Simulation summary

Cd₅Se₄Te₂Zn (P3m1); SCAN0; calculated electronic band gap: 1.66 eV
CsKMg₂P₂ (P4mm); DFT (LDA); calculated electronic band gap: 1.53 eV
Cd₃S₂Se₄Zn₃ (P3m1); optB86b-vdW+U; calculated electronic band gap: 0.79 eV
Cd3HgS2Te2 (P3m1), +2% uniaxial strain along [0001]; HSEsol; calculated electronic band gap: 0.35 eV
CdKO₂Rb (I4mm); hybrid DFT (HSE06); calculated electronic band gap: 3.04 eV
Be₄CsP₃ (P4/mmm), uniaxial strain ε = -1% along [100]; LAK; calculated electronic band gap: 1.25 eV
BaAl₂O₄ (barium aluminum oxide) (Ama2), (001)-plane biaxial strain: -1%; hybrid DFT (HSE06); calculated electronic band gap: 5.61 eV [experiment: unstrained BaAl2O4 (P63): band gap = 5.8 eV (approximate)]
ordered InSb₀.₅P₀.₅ (P-4m2); HSE12s; calculated electronic band gap: 0.36 eV
CaO₈Sc₄Sr (F-43m), (110)-plane biaxial strain: +1.5%; revTPSS; calculated electronic band gap: 3.77 eV
AlAs₅Ga₃In (Imm2); TPSSh; calculated electronic band gap: 1.10 eV
WC-type niobium(III) nitride, pressurized to 5 GPa; DFT-PBEsol; calculated electronic band gap: 0.00 eV [experiment: NbN (δ, cubic, Fm-3m) at ambient pressure: band gap = 0 eV (a metal, no gap)]
GeNaSb (P6₃mc), (0001)-plane biaxial strain: +1%; hybrid DFT (HSE06); calculated electronic band gap: 0.36 eV
Ni2Te (P63/mmc); SOGGA; calculated electronic band gap: 0.00 eV
ordered Ba₀.₅Ca₀.₅F (R-3m), uniaxial strain ε = +1.6% along [11-20]; mBJ; calculated electronic band gap: 0.00 eV
Li₂ZrF₆ (dilithium hexafluorozirconate) (P-31m); hybrid DFT (HSE06); calculated electronic band gap: 9.01 eV
MgTa2O6 (P42/mnm), +1.6% uniaxial strain along [110], other dimensions held; DD-RSH-CAM; calculated electronic band gap: 5.48 eV [experiment: MgTa2O6 (P42/mnm): optical gap = 4.28 eV (at an unstated temperature, from the absorption edge in transmission, on a single crystal)]
Cu₂Ru (Immm), with the lattice vectors of AgCu₂; hybrid DFT (HSE06); calculated electronic band gap: 0.00 eV
S₄Ti₅ (I4/m); DFT (r2SCAN); calculated electronic band gap: 0.00 eV
In4As3Sb (Amm2); DFT (r2SCAN); calculated electronic band gap: 0.00 eV
N₂VW₂Zr (Amm2); hybrid DFT (HSE06); calculated electronic band gap: 0.00 eV
InN₄ScY₂ (Cmmm); DFT (LDA); calculated electronic band gap: 0.77 eV
As₂CdP₂Zn (P1); hybrid DFT (HSE06); calculated electronic band gap: 1.29 eV
BeS₃SeZn₃ (R3m); mBJ; calculated electronic band gap: 3.73 eV
zinc-blende beryllium monoxide; hybrid DFT (HSE06); calculated electronic band gap: 8.70 eV [experiment: BeO (wurtzite, P63mc): band gap = 10.63 eV (77 K, direct)]
ordered Mg₀.₂₅Cd₀.₂₅Zn₀.₅ (I4/mmm); DFT (LDA); calculated electronic band gap: 0.00 eV
Mg₂SnTe₃ (Immm); DFT-PBEsol; calculated electronic band gap: 0.00 eV
Rh₅Ru (P4/mmm); HSE12s+SOC; calculated electronic band gap: 0.00 eV
CdGa₂Se₄ (cadmium selenogallate) (P-42m); hybrid DFT (HSE06); calculated electronic band gap: 1.93 eV [experiment: CdGa2Se4 (defect chalcopyrite, I-4): band gap = 2.43 eV (298 K)]
Li₂SnSrTe₄ (I-42m); hybrid DFT (HSE06); calculated electronic band gap: 1.19 eV
ordered Bi₂Te₀.₅Se₂.₅ (Cm); r2SCAN+rVV10; calculated electronic band gap: 0.53 eV
CdHgTe2 (P-4m2), 2 + 2 superlattice; DFT-PBEsol; calculated electronic band gap: 0.00 eV
PbI₂ (plumbous iodide) (Pnma); DD-RSH-CAM; calculated electronic band gap: 3.16 eV [experiment: PbI2 (P-3m1): band gap = 2.55 eV (a direct gap, at about 4 K, from the exciton series)]